Calculated properties

With DFT (PBE), we obtain for TiNbAl6 (No. 12) (-3.6% biaxial strain in the (100) plane) a volume of 15.0 Å³/atom.

In the lab, CaTiO3 (Pnma) shows a volume of 11.18 Å³/atom (298 K, diffraction). Calculations on CaTiO3 (No. 160) with AM05 yield a volume of 11.5 Å³/atom.